trigonal Sn$_2$FeSr$_3$O$_9$ (space group P$\bar{3}$m1, #164) | hybrid DFT (HSE06) | volume per atom: 12.7 Å³/atom
YNbN2 (space group Pnma) | DFT-PBEsol | volume per atom: 12.3 Å³/atom
orthorhombic In$_2$AgSbTe$_2$ (space group Cmc2$_1$, #36) | PET-OMat-S (machine-learned potential) | volume per atom: 36.1 Å³/atom
monoclinic Al$_3$InP$_2$Sb$_2$ (space group C2, #5) | DFT (r2SCAN) | volume per atom: 25.8 Å³/atom
B2 TiRu (space group Pm-3m) | DFT-PBEsol | volume per atom: 14.1 Å³/atom [experiment: volume 14.42 Å³/atom (diffraction)]
monoclinic Cd$_3$Mg$_2$SSe$_4$ (space group Cm, #8) | DFT (r2SCAN) | volume per atom: 27.1 Å³/atom
orthorhombic AlCsH$_2$ (space group Cmcm, #63) | hybrid DFT (HSE06) | volume per atom: 24.0 Å³/atom
Lu2SiCl2 (space group C2/m) | PBEsol+D3 | volume per atom: 22.7 Å³/atom
tetragonal GaInNi$_{12}$MoV (space group I4mm, #107) | DFT (r2SCAN) | volume per atom: 11.5 Å³/atom
Ta7NbPb (space group Imm2) | hybrid DFT (HSE06) | volume per atom: 18.7 Å³/atom
rhombohedral Rb$_2$O (space group R$\bar{3}$m, #166) | AM05 | volume per atom: 33.2 Å³/atom [experiment: Rb2O (Fm-3m): volume 25.52 Å³/atom (diffraction)]
orthorhombic AlScN$_2$ (space group Pmc2$_1$, #26) | DFT (r2SCAN) (remark: doubtful: it relaxed to a cell whose proportions differ from the given one's by over 8%) | volume per atom: 12.2 Å³/atom
tetragonal BiMg$_8$ (space group I4/mmm, #139) | r2SCAN+D3(BJ) | volume per atom: 22.8 Å³/atom
orthorhombic AlZr$_2$ (space group Cmcm, #63) | N12 | volume per atom: 20.3 Å³/atom
kotulskite (PdTe) (space group P63/mmc) | DFT (r2SCAN) | volume per atom: 21.8 Å³/atom [experiment: volume 21.17 Å³/atom (diffraction)]
monoclinic NbMnCd$_2$O$_6$ (space group C2, #5) | hybrid DFT (HSE06) (remark: not the ground state) | volume per atom: 11.7 Å³/atom